First-principles data

According to r²SCAN+rVV10, AuLa2Sb4 (P-4m2, tetragonal) has an atomic volume of 28.8 Å³/atom.

According to HSE06 hybrid DFT, Zn2AgBO4 (Pmn21, orthorhombic) has an atomic volume of 10.6 Å³/atom.

At the r2SCAN meta-GGA level, NaBa4Al2B8O18Cl3 (P42nm) shows an atomic volume of 13.9 Å³/atom. In the lab, it shows a volume of 13.74 Å³/atom (293 K, diffraction).

According to DFT (PBEsol), Cd8Si8Sb15Te (C2, monoclinic) has an atomic volume of 29.9 Å³/atom.

At the r²SCAN0 level, CuSr11Ba24O36 (Pm, monoclinic) shows an atomic volume of 19.6 Å³/atom.

At the DFT (PBEsol) level, Ni3Ta4 (P6/mmm, hexagonal) shows an atomic volume of 14.3 Å³/atom.

At the r2SCAN meta-GGA level, V6NiGe (Pm-3) shows an atomic volume of 12.9 Å³/atom.

According to r²SCAN+rVV10, In16O24F (R-3, rhombohedral) (spin-paired calculation) has an atomic volume of 12.8 Å³/atom.

At the r²SCAN+rVV10 level, C6O3N6 (P63/m, hexagonal) shows an atomic volume of 13.7 Å³/atom.

According to DFT (PBEsol), rocksalt columbium carbide has an atomic volume of 11.0 Å³/atom. In the lab, NbC (Fm-3m) shows a volume of 11.16 Å³/atom (diffraction).

At the r²SCAN+U+rVV10 level, La4SnO8 (C2/m) shows an atomic volume of 16.9 Å³/atom.

At the DFT (PBEsol) level, NiHoSb2 (P4/nmm, tetragonal) shows an atomic volume of 21.1 Å³/atom.

According to r²SCAN+rVV10, ordered Sc0.5Al0.5N (Pmc21, orthorhombic) has an atomic volume of 12.1 Å³/atom.

According to r²SCAN+rVV10, NiSc3Si3 (C2/m, monoclinic) has an atomic volume of 16.6 Å³/atom.

According to r²SCAN+rVV10, monoclinic NiP2 (C2/c) has an atomic volume of 14.5 Å³/atom. When it is measured, the volume is 14.50 Å³/atom (diffraction).

According to HSE06+D3, B32AsN31 (Imm2, orthorhombic) has an atomic volume of 9.1 Å³/atom.

According to r2SCAN meta-GGA, Li2CsP (Pmmn, orthorhombic) has an atomic volume of 25.2 Å³/atom.

At the r²SCAN+rVV10 level, BeCd4Te5 (I-4, tetragonal) shows an atomic volume of 31.7 Å³/atom.

At the HSE06 hybrid DFT level, Mg2Si2AsP3 (C2, monoclinic) shows an atomic volume of 21.4 Å³/atom.

According to r²SCANh, PbTl4Te3 (I4/mcm, tetragonal) has an atomic volume of 33.4 Å³/atom. Experimentally, it has a volume of 31.96 Å³/atom (diffraction).

According to r2SCAN meta-GGA, BiPd2 (I4/mmm, tetragonal) has an atomic volume of 18.6 Å³/atom.

According to r²SCAN+rVV10, BiAg3Te4 (P2/m, monoclinic) has an atomic volume of 28.8 Å³/atom.

At the r2SCAN meta-GGA level, KAuTe (P63/mmc) shows an atomic volume of 31.4 Å³/atom. As measured, it has a volume of 30.36 Å³/atom (diffraction).

At the optB86b-vdW level, 2H-tantalum(IV) selenide (P63/mmc, hexagonal) shows an atomic volume of 22.2 Å³/atom. Experiment gives it a volume of 21.58 Å³/atom (diffraction).